Calculations on Mn6SSeTe4 in P3m1 with r²SCAN yield a mass per unit volume of 4.461 g/cc, a ⟨dNN⟩ of 2.640 Å, a cell parameter a of 4.377 Å, a c of 21.34 Å and an avg. NN distance at the Mn site (4 neighbors) of 2.682 Å.
With MS-PBEl, we obtain for CeLi2In in Fm-3m a N(E) within ~0.4 eV of EF of 1.212 states/eV per atom, a spin polarization near the Fermi level of 71.32 % and a maximum local spin moment of 0.885 μ_B.
With PBEsol, we obtain for Ti2MoWAg6Al6 in Fmmm (uniaxial strain ε = +1.2% along [010]) a calculated band gap of 0.00 eV.
Calculations on Sc2PtCu2 in I4/mmm ([110] axis strained by -2.4%, remaining dimensions unchanged) with r²SCAN yield a calculated band gap of 0.00 eV.
Calculations on CoRh in Pnma (on the lattice of CoNi) with r2SCAN+rVV10 yield a N(E) within ~0.2 eV of EF of 1.047 states/eV per atom, a spin polarization near the Fermi level of 16.76 % and a maximum local spin moment of 1.849 μ_B.
Calculations on Ca2LaAgSe4 in Cmmm with PET-OMAD-S (machine-learned potential) yield an E_form of -1.57 eV/atom.
Calculations on C4H5N3O2 in P1 (uniaxial strain ε = +1% along [010]) with HSE06+BSE yield an Eb^exc of the direct-exciton ground state of 2.693 eV and an excitation energy of the lowest-lying bright excitonic state of 2.246 eV.
With optPBE-vdW, we obtain for Ca5Au2 in C2/c (remark: doubtful: it includes the strain energy of another functional's geometry) an E_form of -0.60 eV/atom.
Calculations on Ba3Ga2Ge2 in Immm with PBEsol yield a mass per unit volume of 5.518 g/cc, a ⟨dNN⟩ of 2.917 Å, a cell parameter a of 4.282 Å, a length of lattice vector b of 4.978 Å, a c of 19.67 Å and an avg. NN distance at the Ga site (3 neighbors) of 2.532 Å.
Calculations on Ca3GeO5 in P-43m with r²SCAN yield a calculated band gap of 3.06 eV.
Calculations on HBr phase III (+1.2% (001) biaxial strain) with GW (G0W0 from PBE) yield a calculated band gap of 7.22 eV.
Calculations on CaAl2Te4 in I422 (+3% biaxial strain in the (110) plane) with CAM-B3LYP yield a calculated minimum vertical band gap of 4.843 eV.
With rev-vdW-DF2, we obtain for PbMgSe2 in Pmmn an E_form of -0.80 eV/atom.
With LDA, we obtain for Hf3Zr2NbN6 in P3m1 (remark: doubtful: it includes the strain energy of another functional's geometry) an E_form of -2.02 eV/atom.
Calculations on TaVGe in Imma ([100] axis strained by -2.4%, remaining dimensions unchanged) with HSE06 yield a calculated band gap of 0.00 eV.
With r²SCAN, we obtain for Nb16CuPt in Cmmm (+0.8% (010) biaxial strain) a N(E) within ~0.4 eV of EF of 0.949 states/eV per atom, an E_strain of 1.439 meV per atom and a mean in-plane stress σ∥ (positive = tensile) of 1.574 GPa.
Calculations on ScZrBi in I4/mmm (-4.5% biaxial strain in the (110) plane, other dimensions held) with MACE-MPA-0 (machine-learned potential) yield an E_strain of 66.84 meV per atom and a mean in-plane stress σ∥ (positive = tensile) of -11.29 GPa.
Calculations on Hf6PtAl2 in P-62m (-0.8% uniaxial strain along [1-100]) with MVS yield an optical reflectance for 589 nm light of 47.81 %, a real refractive index (589 nm) of 3.575, a k at 589 nm of 2.544, a real refractive index (193 nm) of 1.658 and a k at 193 nm of 1.956.
With evGW0@PBEsol, we obtain for MgZn5S6 in C222 a strong-absorption edge at α = 10 × 10⁴ cm⁻¹ of 4.953 eV, an optical reflectance for 589 nm light of 15.21 %, a real refractive index (589 nm) of 2.279, a k at 589 nm of 0.000, a real refractive index (193 nm) of 2.994 and a k at 193 nm of 0.853.
With r²SCAN, we obtain for Zr2CrAg in P4/mmm a cell parameter a of 3.223 Å, a c of 7.145 Å, a mass per unit volume of 7.658 g/cc, a ⟨dNN⟩ of 2.828 Å, a minimum first-shell coordination distance d_min of Cr of 2.753 Å and a maximum distance from Cr to its first-shell neighbors of 2.753 Å.
Calculations on Ni2CuAl4 in R-3m with SOGGA (remark: doubtful: it includes the strain energy of another functional's geometry) yield an E_form of -0.21 eV/atom.
Calculations on YAgSe2 in C2/m with TPSSh yield a calculated band gap of 2.44 eV.
With r2SCAN+D3(BJ), we obtain for Au4Ag2Cd3 in C2/m (-2.4% biaxial (010) strain at constant perpendicular cell length) a N(E) within ~0.2 eV of EF of 0.279 states/eV per atom, an E_strain of 19.88 meV per atom and a mean in-plane stress σ∥ (positive = tensile) of -7.827 GPa.
With r2SCAN+D3(BJ), we obtain for C18H10Cl2O2S2 in P-1 a mean atomic volume of 11.0 Å^3/atom. In the lab, C18H10Cl2O2S2 (P-1) shows a volume of 11.20 Å³/atom (130 K, diffraction).
Calculations on Ti8NiHg3 in P4/mmm with LDA yield a N(E) within ~0.4 eV of EF of 0.962 states/eV per atom.
With PBEsol, we obtain for CdGd3O in R-3m (uniaxial strain ε = -1% along [0001]) an average Poisson strain of 0.269 %.
With HSE06, we obtain for BeCdHgSe3 in P3m1 a calculated minimum vertical band gap of 1.215 eV and a directionally averaged hole effective mass (harmonic mean) of 0.267 m₀.
With PBEsol+DMFT, we obtain for WMoIr2Co4 in Amm2 (-0.5% (001) biaxial strain) a calculated band gap of 0.00 eV.
Calculations on MgSiO3 post-perovskite in Cmcm (-1.2% uniaxial strain along [100]) with PBEsol yield a calculated minimum vertical band gap of 5.029 eV. In the lab, unstrained MgSiO3 (enstatite, Pbca) shows a band gap of 8.8 eV (300 K, normal-incidence specular reflectance).
With r2SCAN+D3(BJ), we obtain for C28H24N2O4S4 in P-1 (at a pressure of 1 GPa) a mean atomic volume of 9.5 Å^3/atom. In experiments on C28H24N2O4S4 (P-1) at ambient pressure, the volume is 10.78 Å³/atom (296 K, diffraction).
With SevenNet-0 (machine-learned potential), we obtain for HgBe4S5 in I-4 a bulk modulus B0 of 73 GPa.
Calculations on Sr4Cu6AlGa in Fmm2 (at the lattice parameters of Sr4Au6AlGa) with HSE06 yield a calculated band gap of 0.00 eV.